Computed values

r2SCAN gives β′-AgZn (uniaxially strained by -1% along [111]) a lattice parameter a of 3.137 Å, a volumetric mass density of 9.318 g/cm³, a nearest-neighbor distance averaged over all atoms of 2.694 Å, a minimum first-shell distance around Ag of 2.694 Å, a maximum first-shell bond length around silver of 2.725 Å and a mean ε_trans of 0.275 %. In the lab, unstrained AgZn (CsCl type, Pm-3m) shows a = 3.156 Å.
PBE predicts that CaGa2As2 (R-3m) (uniaxially strained by -2% along [11-20]) has a lattice parameter a of 4.030 Å, a c of 25.34 Å, a volumetric mass density of 4.660 g/cm³, a nearest-neighbor distance averaged over all atoms of 2.604 Å, a minimum first-shell distance around As of 2.532 Å and a maximum first-shell bond length around arsenic of 2.556 Å. Experimentally, unstrained CaGa2As2 (trigonal) has a density of 4.793 g/cm³ (200 K, calculated from X-ray cell).
PBE gives Zr6Au2Cu (C2/m) a lattice parameter a of 13.90 Å, a unit-cell edge length b of 4.634 Å, a c of 6.252 Å, a volumetric mass density of 8.919 g/cm³, a nearest-neighbor distance averaged over all atoms of 2.939 Å and a β angle of the conventional unit cell of 111.7 °.
PBE predicts that Ga3AlAs2Bi2 (Pm) has a lattice parameter a of 7.452 Å, a unit-cell edge length b of 4.301 Å, a c of 7.506 Å, a volumetric mass density of 5.881 g/cm³, a nearest-neighbor distance averaged over all atoms of 2.574 Å and a β angle of the conventional unit cell of 109.3 °.
PBE+U gives CsGd2Ag3Te5 (Cmcm) a lattice parameter a of 4.615 Å, a unit-cell edge length b of 16.47 Å and a c of 18.78 Å. Experimentally, CsGd2Ag3Te5 (Cmcm) has a = 4.552, b = 16.255, c = 18.552 Å (293 K, diffraction, on the paper's own axes).
r2SCAN gives TiNb2CN2 (P3m1) (-2.4% uniaxial strain along [11-20]) a lattice parameter a of 3.074 Å, a c of 7.767 Å, a volumetric mass density of 7.255 g/cm³, a nearest-neighbor distance averaged over all atoms of 2.164 Å, a minimum first-shell distance around Nb of 2.181 Å and a maximum first-shell bond length around niobium of 2.233 Å.
PBE predicts that InGa2Al2Sb5 (Cm) (+2.4% (010) biaxial strain) has a lattice parameter a of 15.13 Å, a unit-cell edge length b of 4.405 Å, a c of 11.18 Å, a volumetric mass density of 4.697 g/cm³, a nearest-neighbor distance averaged over all atoms of 2.737 Å and a minimum first-shell distance around Ga of 2.718 Å.
PBE predicts that HfCoAl (Amm2) has a lattice parameter a of 8.071 Å, a unit-cell edge length b of 5.151 Å and a c of 8.772 Å.
PBE predicts that zinc-blende BP (F-43m) (uniaxially strained by +3% along [111]) has a lattice parameter a of 4.587 Å, a volumetric mass density of 2.877 g/cm³, a nearest-neighbor distance averaged over all atoms of 1.976 Å, a minimum first-shell distance around B of 1.976 Å, a maximum first-shell bond length around boron of 2.018 Å and a mean ε_trans of -0.230 %. Experiment gives unstrained BP (F-43m) a = 4.538 Å and a density of 2.89 g/cm³.
LDA predicts that SiSn (Pmma) (uniaxially strained by -1% along [010]) has a lattice parameter a of 4.149 Å, a unit-cell edge length b of 4.179 Å, a c of 6.005 Å, a volumetric mass density of 4.683 g/cm³, a nearest-neighbor distance averaged over all atoms of 2.492 Å and a minimum first-shell distance around Si of 2.417 Å.
PBEsol gives W2GeSi3 (Amm2) (-0.75% biaxial strain in the (001) plane) a lattice parameter a of 4.534 Å, a unit-cell edge length b of 4.535 Å, a c of 7.934 Å, a volumetric mass density of 10.68 g/cm³, a nearest-neighbor distance averaged over all atoms of 2.604 Å and a minimum first-shell distance around Si of 2.594 Å.
rev-vdW-DF2 predicts that MoVS4 (P-6m2) (uniaxially strained by +2% along [1-100]) has a lattice parameter a of 3.208 Å, a c of 12.03 Å, a volumetric mass density of 4.314 g/cm³, a nearest-neighbor distance averaged over all atoms of 2.380 Å, a minimum first-shell distance around V of 2.353 Å and a maximum first-shell bond length around vanadium of 2.369 Å.
PBE predicts that 4H-SiC (P6_3mc) (+0.75% (0001) biaxial strain) has a lattice parameter a of 3.117 Å, a c of 10.11 Å, a volumetric mass density of 3.129 g/cm³, a nearest-neighbor distance averaged over all atoms of 1.903 Å, a minimum first-shell distance around Si of 1.900 Å and a maximum first-shell bond length around silicon of 1.906 Å. In the lab, unstrained SiC (4-layer polytype, P63mc) shows a density of 3.2 g/cm³ (ceramic, sintered, mixed 4H/6H, powder with 1.69 wt% O). In the lab, unstrained SiC (4H, P63mc) shows a = 3.08 Å (may contain about 1 at% Al, X-ray diffraction).
PBE+D3(BJ) gives 1T-HfS2 (P-3m1) (+1.5% (0001) biaxial strain) a lattice parameter a of 3.652 Å, a c of 5.721 Å, a volumetric mass density of 6.095 g/cm³, a nearest-neighbor distance averaged over all atoms of 2.547 Å, a minimum first-shell distance around S of 2.547 Å and a maximum first-shell bond length around sulfur of 2.547 Å. As measured, unstrained HfS2 (P-3m1) has a density of 6.03 g/cm³. As measured, unstrained HfS2 (hexagonal, P-3m1) has a = 3.63, c = 5.86 Å.
r2SCAN gives SnSi3C2Ge2 (Pm) (at 15 GPa) a lattice parameter a of 4.735 Å, a unit-cell edge length b of 3.015 Å, a c of 7.850 Å, a volumetric mass density of 5.516 g/cm³, a nearest-neighbor distance averaged over all atoms of 2.016 Å and a minimum first-shell distance around C of 1.815 Å.
PBEsol gives TiMo2SnS8 (C2/m) (uniaxially strained by +0.75% along [100]) a lattice parameter a of 11.53 Å, a unit-cell edge length b of 6.454 Å, a c of 7.376 Å, a volumetric mass density of 4.335 g/cm³, a nearest-neighbor distance averaged over all atoms of 2.416 Å and a minimum first-shell distance around Mo of 2.392 Å.
PBE predicts that ZnSn3S4 (R-3m) has a lattice parameter a of 4.006 Å, a c of 39.38 Å, a volumetric mass density of 5.004 g/cm³ and a nearest-neighbor distance averaged over all atoms of 2.808 Å.
PBE gives Ti4NbN5 (C2/m) (uniaxially strained by -1% along [100]) a lattice parameter a of 9.963 Å, a unit-cell edge length b of 3.037 Å, a c of 7.433 Å, a volumetric mass density of 6.005 g/cm³, a nearest-neighbor distance averaged over all atoms of 2.110 Å and a minimum first-shell distance around Nb of 2.178 Å.
r2SCAN gives HfAgGa2 (P4/mmm) a lattice parameter a of 4.176 Å, a c of 3.921 Å, a volumetric mass density of 10.34 g/cm³, a nearest-neighbor distance averaged over all atoms of 2.864 Å, a minimum first-shell distance around Hf of 2.864 Å and a maximum first-shell bond length around hafnium of 2.953 Å.
rev-vdW-DF2 predicts that Sn2Si4C3Ge3 (P3m1) has a lattice parameter a of 3.384 Å, a c of 21.19 Å, a volumetric mass density of 4.771 g/cm³, a nearest-neighbor distance averaged over all atoms of 2.133 Å, a minimum first-shell distance around Sn of 2.098 Å and a maximum first-shell bond length around tin of 2.279 Å.
PBE gives Nd2CuO4 (I4/mmm) a lattice parameter a of 3.768 Å, a c of 12.86 Å, a volumetric mass density of 7.568 g/cm³ and a nearest-neighbor distance averaged over all atoms of 2.080 Å. As measured, it has a = 3.9, c = 12.2 Å (T' (214-T'), approximate, rounded value) and a density of 7.3 g/cm³ (tetragonal).
PBE+U predicts that LiFeRhF6 (P4_2nm) has a lattice parameter a of 4.754 Å and a c of 9.524 Å.
PBE+D3(BJ) predicts that Hf3ZrS6Se2 (Cm) (-1.2% (100) biaxial strain) has a lattice parameter a of 24.30 Å, a unit-cell edge length b of 3.595 Å, a c of 6.210 Å, a volumetric mass density of 6.183 g/cm³, a nearest-neighbor distance averaged over all atoms of 2.550 Å and a minimum first-shell distance around Hf of 2.525 Å.
PBE+D3(BJ) predicts that HfAsI (P3m1) (-2% biaxial strain in the (0001) plane) has a lattice parameter a of 3.778 Å, a c of 6.402 Å, a volumetric mass density of 7.982 g/cm³, a nearest-neighbor distance averaged over all atoms of 2.721 Å, a minimum first-shell distance around As of 2.585 Å and a maximum first-shell bond length around arsenic of 2.585 Å.